DFT results

Q: What does LDA give for Au3Cd [I4/mmm] (+1% uniaxial strain along [110])?
A: The calculated band gap is 0.00 eV.

Task: estimate the r²SCAN result for AlCuNiIr [Pmmm, no. 47].
Answer: calculated band gap 0.00 eV

Task: estimate the GW (G0W0 from HSE06) result for InScY2N4 [Pmmm, no. 47].
Answer: calculated band gap 1.71 eV

Task: estimate the DD-RSH-CAM result for AuRbF6 [R-3, no. 148] (+1% (0001) biaxial strain).
Answer: calculated band gap 8.65 eV

Task: estimate the HSE result for FeInB2O6 [R-3, no. 148] (moments aligned in the same direction).
Answer: calculated band gap 3.46 eV

Task: estimate the rVV10 result for C10H5Cl2NO2 [P-1, no. 2].
Answer: calculated band gap 2.74 eV

Task: estimate the PBEsol+DMFT result for C14H24N2NiO15P4 [C2/c, no. 15] (pressure: 1 GPa).
Answer: calculated band gap 3.04 eV

Q: What does HSEsol give for chalcopyrite SnZnAs2 (+0.75% (001) biaxial strain)?
A: The calculated band gap is 0.51 eV.
Experimentally, unstrained SnZnAs2 (I-42d) has a band gap of 0.7 eV (polycrystal, thermal gap from Arrhenius slope of high-temperature conductivity).